First-principles data

Bi<sub>2</sub>GaSbTe<sub>6</sub> (Pm, #6) / DFT-HSE06 (remark: doubtful) / computed band gap E<sub>g</sub>: 0.3 eV
TiSnPtS<sub>6</sub> (R3, #146), (0001) plane strained biaxially by +2% / HSE06+D3 / computed band gap E<sub>g</sub>: 1.3 eV
AgAlGeO<sub>4</sub> (I-4, #82) / DFT-HSE06 / computed band gap E<sub>g</sub>: 2.3 eV
TiRuCoAl (Pmmm, #47) / HSEsol (remark: doubtful) / computed band gap E<sub>g</sub>: 0.3 eV
CSe2 (Pa-3), at 0.5 GPa / evGW0@PBEsol / computed band gap E<sub>g</sub>: 4.2 eV
Co4Ni (Immm), +1.6% biaxial strain in the (100) plane / PBEsol+DMFT / computed band gap E<sub>g</sub>: 0.0 eV
Nb<sub>2</sub>Ti<sub>2</sub>BiSb (I4mm, #107), same cell size and shape as Zr<sub>2</sub>Ti<sub>2</sub>BiSb / r2SCAN-L / computed band gap E<sub>g</sub>: 0.0 eV
2H-tungsten diselenide, under +1.12% shear between [1-100] and [11-20] / DD-RSH-CAM / computed band gap E<sub>g</sub>: 1.5 eV [experiment: unstrained WSe2 (2H, P63/mmc): band gap = 1.2 eV (bulk, indirect)]
BaSrPd<sub>2</sub>Rh<sub>4</sub>In<sub>8</sub> (P2/m, #10) / HISS+SOC / computed band gap E<sub>g</sub>: 0.0 eV
Nb<sub>4</sub>O<sub>5</sub> (P4<sub>2</sub>/nmc, #137), (110) plane strained biaxially by -1.6% / DFT-r2SCAN / computed band gap E<sub>g</sub>: 0.0 eV
BaCaMnCoO<sub>5</sub> (I4/mmm, #139), under uniaxial strain of +1% in the [001] direction / DFT-PBEsol / computed band gap E<sub>g</sub>: 0.0 eV
4H-tin disulfide, 8 GPa / DD-RSH-CAM / computed band gap E<sub>g</sub>: 1.6 eV [experiment: SnS2 (4-layer polytype, P63mc) at ambient pressure: band gap = 2.22 eV (optical absorption)]